First-principles data

Task: estimate the HSE06@PBE result for hexagonal zinc(II) sulfide.
Answer: computed direct gap Eg,dir 3.378 eV
Experiment gives ZnS (P63mc) a band gap of 3.91 eV (2H, 2 K, gap at Gamma).

Task: estimate the HSE06@PBE result for Al2AsP (space group P3m1).
Answer: computed largest spacing between adjacent energy levels near the Fermi level 1.907 eV and computed E_LUMO − E_HOMO 1.907 eV

Task: estimate the rev-vdW-DF2 result for bismuth substituting for tellurium (site 3 of 3) in Mo2SeTe3 (space group #156) (1 of 12 replaced).
Answer: a-axis length 3.470 Å, lattice constant c 13.81 Å, mean distance between the dopant and its 3 nearest neighbours 2.875 Å and relative change in volume per atom -0.148 %

Q: What does PBE give for the (010) face of TiGeSi (space group #15) (4.2 Å slab)?
A: The electronic DOS in a window of about ±0.2 eV centered on the Fermi energy is 0.769 states/eV per atom.

Task: estimate the r2SCAN result for a two-dimensional (2D) nanosheet of rucklidgeite (Bi2PbTe4) (2L).
Answer: computed bandgap energy 0.83 eV
Measurements on Bi2PbTe4 (R-3m) find a band gap of 0.23 eV (an indirect gap, at 17 K, by angle-resolved photoemission, on a single crystal).

Q: What does optB88-vdW give for a neutral carbon vacancy defect in HfTi2CN2 (space group #164) (24-atom cell, chemical potentials of the pure elements)?
A: The ΔEf is 1.77 eV.

Q: What does PBEsol+U give for a (001) surface slab of CaGe (roughly 8 Å in thickness, outermost Ca sites occupied by Gd) (remark: doubtful)?
A: The electronic DOS in a window of about ±0.2 eV centered on the Fermi energy is 0.471 states/eV per atom and the spin polarization near EF is 52.47 %.

Q: What does PBE give for the (11-20) surface of NaYbS2 (space group R-3m) (5.9 Å film) (remark: 4f levels left out)?
A: The computed bandgap energy is 1.83 eV.
As measured, bulk NaYbS2 (R-3m) has a band gap of 2.7 eV (optical absorption).